At the r2SCAN+rVV10 level, Tb₆IrBr₁₀ (P-1, triclinic) shows a shear modulus μ of 13.4 GPa, a Young's modulus (Y) of 33.5 GPa, a Poisson coefficient of 0.25, a density ρ of 6.13 g/cm^3, a bulk modulus −V(∂P/∂V) of 21.6 GPa and an AU of 1.3.
At the r²SCAN level, V3Ru2 (P4/mmm) shows a shear modulus μ of 97.8 GPa, a Young's modulus (Y) of 259 GPa, a Poisson coefficient of 0.32, a density ρ of 8.86 g/cm^3, a bulk modulus −V(∂P/∂V) of 247 GPa and an AU of 0.04.
At the r²SCAN level, Fe₅Ni₂Pt (I4/mmm, tetragonal) shows a shear modulus μ of 37.3 GPa, a Young's modulus (Y) of 105 GPa, a Poisson coefficient of 0.41, a density ρ of 10.1 g/cm^3, a bulk modulus −V(∂P/∂V) of 191 GPa and an AU of 19.
According to r²SCAN, Nb7Au (P4/mmm) has a shear modulus μ of 47.6 GPa, a Young's modulus (Y) of 131 GPa, a Poisson coefficient of 0.38, a density ρ of 9.82 g/cm^3, a bulk modulus −V(∂P/∂V) of 182 GPa and an AU of 0.24.
At the r²SCAN level, hexagonal Laves phase CeOs₂ shows a shear modulus μ of 26.7 GPa, a Young's modulus (Y) of 77.0 GPa, a Poisson coefficient of 0.44, a density ρ of 15.8 g/cm^3, a bulk modulus −V(∂P/∂V) of 215 GPa and an AU of 0.60.
According to r²SCAN, Y₃NiPd₂In₃ (P-62m, hexagonal) has a shear modulus μ of 27.4 GPa, a Young's modulus (Y) of 75.0 GPa, a Poisson coefficient of 0.37, a density ρ of 7.71 g/cm^3, a bulk modulus −V(∂P/∂V) of 94.1 GPa and an AU of 2.1.
At the r²SCAN level, Sr₅SnGe₂ (I4/mcm, tetragonal) shows a shear modulus μ of 24.5 GPa, a Young's modulus (Y) of 58.8 GPa, a Poisson coefficient of 0.20, a density ρ of 4.23 g/cm^3, a bulk modulus −V(∂P/∂V) of 32.4 GPa and an AU of 0.28.
At the r²SCAN level, Sc₅W₂C₇ (Cmmm, orthorhombic) shows a shear modulus μ of 111 GPa, a Young's modulus (Y) of 276 GPa, a Poisson coefficient of 0.25, a density ρ of 6.39 g/cm^3, a bulk modulus −V(∂P/∂V) of 183 GPa and an AU of 0.53.
At the r²SCAN level, Zr₃AsN (Cmcm, orthorhombic) shows a shear modulus μ of 95.9 GPa, a Young's modulus (Y) of 242 GPa, a Poisson coefficient of 0.26, a density ρ of 7.21 g/cm^3, a bulk modulus −V(∂P/∂V) of 168 GPa and an AU of 0.34.
According to r²SCAN, BaScF₅ (Immm, orthorhombic) has a shear modulus μ of 19.0 GPa, a Young's modulus (Y) of 51.5 GPa, a Poisson coefficient of 0.36, a density ρ of 3.39 g/cm^3, a bulk modulus −V(∂P/∂V) of 57.8 GPa and an AU of 16.
At the r²SCAN level, Au3Ge4 (C2/m) shows a shear modulus μ of 21.3 GPa, a Young's modulus (Y) of 59.4 GPa, a Poisson coefficient of 0.39, a density ρ of 10.4 g/cm^3, a bulk modulus −V(∂P/∂V) of 91.0 GPa and an AU of 0.62.
According to r²SCAN, Cr₂Pd₉Au (P4/mmm, tetragonal) has a shear modulus μ of 52.1 GPa, a Young's modulus (Y) of 142 GPa, a Poisson coefficient of 0.36, a density ρ of 11.6 g/cm^3, a bulk modulus −V(∂P/∂V) of 171 GPa and an AU of 1.3.
At the r2SCAN+U level, BiCoO(PO₄) (P2₁/c, monoclinic) shows a shear modulus μ of 44.7 GPa, a Young's modulus (Y) of 115 GPa, a Poisson coefficient of 0.29, a density ρ of 6.13 g/cm^3, a bulk modulus −V(∂P/∂V) of 88.2 GPa and an AU of 0.38.
At the r²SCAN level, CaAg₂Au₂ (I4/mmm, tetragonal) shows a shear modulus μ of 16.7 GPa, a Young's modulus (Y) of 46.8 GPa, a Poisson coefficient of 0.40, a density ρ of 10.1 g/cm^3, a bulk modulus −V(∂P/∂V) of 78.9 GPa and an AU of 6.1.
At the r²SCAN level, SrRu₂O₈ (R-3, rhombohedral) shows a shear modulus μ of 13.7 GPa, a Young's modulus (Y) of 34.5 GPa, a Poisson coefficient of 0.26, a density ρ of 3.97 g/cm^3, a bulk modulus −V(∂P/∂V) of 24.1 GPa and an AU of 4.3.
According to r²SCAN, SrY4Mg5 (P4/mmm) has a shear modulus μ of 22.9 GPa, a Young's modulus (Y) of 57.1 GPa, a Poisson coefficient of 0.25, a density ρ of 3.20 g/cm^3, a bulk modulus −V(∂P/∂V) of 37.6 GPa and an AU of 2.1.
At the r²SCAN level, NaHg₂ (P6/mmm, hexagonal) shows a shear modulus μ of 11.7 GPa, a Young's modulus (Y) of 30.8 GPa, a Poisson coefficient of 0.32, a density ρ of 9.67 g/cm^3, a bulk modulus −V(∂P/∂V) of 28.0 GPa and an AU of 0.60. Measurements on it find a density of 9.94 g/cm³ (modified AlB2 type).
At the r²SCAN level, La₃IrPt₂Sn₃ (P-62m, hexagonal) shows a shear modulus μ of 49.7 GPa, a Young's modulus (Y) of 129 GPa, a Poisson coefficient of 0.30, a density ρ of 10.6 g/cm^3, a bulk modulus −V(∂P/∂V) of 104 GPa and an AU of 0.06.
At the r2SCAN+U level, MnSc₂SnO₆ (R3, rhombohedral) shows a shear modulus μ of 73.0 GPa, a Young's modulus (Y) of 192 GPa, a Poisson coefficient of 0.32, a density ρ of 5.02 g/cm^3, a bulk modulus −V(∂P/∂V) of 173 GPa and an AU of 0.14.
At the r²SCAN level, defect chalcopyrite ZnGa2Se4 (I-4) shows a shear modulus μ of 27.6 GPa, a Young's modulus (Y) of 68.6 GPa, a Poisson coefficient of 0.24, a density ρ of 5.10 g/cm^3, a bulk modulus −V(∂P/∂V) of 44.3 GPa and an AU of 0.82. As measured, it has a density of 5.21 g/cm³ (defect chalcopyrite, structure type marked uncertain). As measured, ZnGa2Se4 (defect stannite, I-42m) has a bulk modulus of 47 GPa (powder, 300 K, high-pressure X-ray diffraction).
According to r²SCAN, Ti₃Fe₂In (P4/mmm, tetragonal) has a shear modulus μ of 55.5 GPa, a Young's modulus (Y) of 143 GPa, a Poisson coefficient of 0.29, a density ρ of 6.62 g/cm^3, a bulk modulus −V(∂P/∂V) of 113 GPa and an AU of 0.51.
According to r²SCAN, NaBa₃Si₂₃ (Pm-3n, cubic) has a shear modulus μ of 52.1 GPa, a Young's modulus (Y) of 129 GPa, a Poisson coefficient of 0.24, a density ρ of 3.30 g/cm^3, a bulk modulus −V(∂P/∂V) of 84.1 GPa and an AU of 0.01.
At the r²SCAN level, Sr3Nb4O12 (Im-3) shows a shear modulus μ of 105 GPa, a Young's modulus (Y) of 265 GPa, a Poisson coefficient of 0.26, a density ρ of 5.37 g/cm^3, a bulk modulus −V(∂P/∂V) of 185 GPa and an AU of 0.25.
At the r²SCAN level, Ti₃V₂Si₃ (P6₃/mcm, hexagonal) shows a shear modulus μ of 109 GPa, a Young's modulus (Y) of 267 GPa, a Poisson coefficient of 0.22, a density ρ of 4.79 g/cm^3, a bulk modulus −V(∂P/∂V) of 161 GPa and an AU of 0.27.